DFT results

DFT (PBEsol) predicts that NbMnB4 [Pmmm] (-1.5% [010] uniaxial strain) has a lattice constant a of 3.055 Å, a unit-cell edge length b of 3.117 Å, a lattice parameter c of 5.223 Å, a density ρ of 6.378 g/cm3, a mean NN distance of 1.919 Å and a minimum first-shell distance around Mn of 2.302 Å.
DFT (PBEsol) gives Sc2AlGaN4 [P3m1] (-3.6% [1-100] uniaxial strain) an elastic strain energy of 9.009 meV/atom and an axial stress under uniaxial loading (tensile positive) of -6.254 GPa.
r2SCANh predicts that Cs2MnSe2 [Ibam] (at the lattice parameters of Cs2MnTe2) has a net magnetization of 1.00 μB/atom.
DFT-LDA predicts that Ge2BiSbTe5 [R3m] has an E_form of -0.10 eV atom⁻¹.
SevenNet-0 (machine-learned potential) gives Ag2Co7Sn2Bi [P3m1] an elastic stiffness c11 of 190.6 GPa, an elastic stiffness c12 of 136.5 GPa, an elastic stiffness c13 of 96.61 GPa, an elastic stiffness c33 of 161.4 GPa and an elastic stiffness c44 of 10.03 GPa.
revPBE predicts that AgLiO [P4/mmm] (under 2.5 GPa) (remark: doubtful) has a DOS within ~0.2 eV of EF of 0.085 states/eV per atom.
SevenNet-0 (machine-learned potential) predicts that Cs2AgTlCl6 [P4/mmm] (remark: without LO-TO splitting) has a top zone-centre optical mode of 226 cm-1.
DFT (PBEsol) predicts that a 2D form of tantalum diselenide (TaSe2) has an E_vac − EF of 5.49 eV.
r2SCAN meta-GGA gives Mg2Si [Fm-3m] a melting temperature Tm of 1405 K. Experimentally, it has a melting point of 1102 °C (congruent, thermal analysis).
DFT (PBE) predicts that GeY2S4 [I-4m2] (+0.75% [001] uniaxial strain) has a mean ε_trans of -0.084 %.
r2SCAN meta-GGA gives ZnGeN2 [R-3m] a harmonic mean of the directional hole effective masses of 0.626 m0.
HSE06@PBE gives yttrium chloride (YCl3) [P63/m] a theoretical energy gap of 5.45 eV.
GFN1-xTB (tight binding) predicts that ordered Sn0.25Si0.75C [P-43m] (-0.5% [111] uniaxial strain) has a lowest zone-centre optic mode frequency (negative when imaginary) of 189.2 cm-1.
DFT (PBE) predicts that Ge2ZrTiO6 [I4mm] (remark: without LO-TO splitting) has a top zone-centre optical mode of 840 cm-1.
DFT (PBE) predicts that high-temperature tetragonal niobium oxyphosphate has an electron band mass of 1.72 m0.
PBE+U predicts that AuSbO2 [R-3m] (at the lattice parameters of AuAlO2) has a DOS within ~0.2 eV of EF of 0.446 states/eV per atom and an average band velocity magnitude at EF of 4.653 10⁵ m/s.
r2SCAN meta-GGA gives HfTiSn2S8 [C2/m] a theoretical minimum direct band gap of 0.515 eV.
HSEsol gives PZT 50/50 (Pb2ZrTiO6) [R3m] a theoretical energy gap of 4.06 eV.
optB88-vdW gives LiSr4Mg [I422] (+3% equibiaxial strain in (100)) a DOS within ~0.2 eV of EF of 1.025 states/eV per atom.
MEAM (force field) gives CsCl-type AlPd (-1.6% [110] uniaxial strain) (remark: without LO-TO splitting) a top zone-centre optical mode of 266 cm-1.
PET-OMat-S (machine-learned potential) gives CuMnSb [I-4m2] (-3% uniaxial strain along [100]) an elastic strain energy of 3.965 meV/atom and an axial stress under uniaxial loading (tensile positive) of -2.195 GPa.
r2SCAN meta-GGA predicts that β-tin nitride [P63/m] has a theoretical energy gap of 0.52 eV. In the lab, Sn3N4 (Fd-3m) shows a band gap of 1.6 eV (powder, soft X-ray absorption and emission spectroscopy).
revPBE+D3 gives Cd3F2Br2Cl2 [Fmmm] (-1% [010] uniaxial strain) a volume of 29.7 A^3/atom.
DFT (PBE) predicts that a 2D form of ZnSnBr6 (at the lattice parameters of ZnGeBr6) has an ionization energy of 7.06 eV.
DFT (PBEsol) predicts that MoB [I41/amd] (+1% uniaxial strain along [100]) has a volume of 10.2 A^3/atom. Measurements on unstrained MoB (I41/amd) find a volume of 10.23 Å³/atom (diffraction).
DFT (PBE) predicts that AgAu2Sn [F-43m] has a volume of 19.8 A^3/atom.
GFN1-xTB (tight binding) gives WMo2S6 [Cm] (-1.5% biaxial strain in the (001) plane) a harmonic mean of the directional hole effective masses of 0.901 m0, an elastic strain energy of 5.103 meV/atom and a mean in-plane stress σ∥ (positive = tensile) of -3.242 GPa.
DFT (PBEsol) gives chalcopyrite Ga0.5Al0.5N a theoretical minimum direct band gap of 2.854 eV.
r2SCAN+D3(BJ) gives HgMg3S2Se2 [P3m1] (remark: without LO-TO splitting) a top zone-centre optical mode of 375 cm-1.
DFT (PBEsol) predicts that ZrNbN2 [P-6m2] (+1% (0001) biaxial strain, out-of-plane dimension fixed) has a mean NN distance of 2.229 Å, a minimum first-shell distance around Zr of 2.284 Å and a longest center-to-vertex distance in the Zr coordination polyhedron of 2.284 Å.
GFN1-xTB (tight binding) predicts that AgCuBr2 [P3m1] (+1% biaxial strain in the (0001) plane) has a volume of 28.0 A^3/atom.
HSE06 hybrid DFT gives baddeleyite-type titanium dioxide a theoretical minimum direct band gap of 3.776 eV. Measurements on TiO2 (anatase, I41/amd) find a smallest direct gap of 3.5 eV.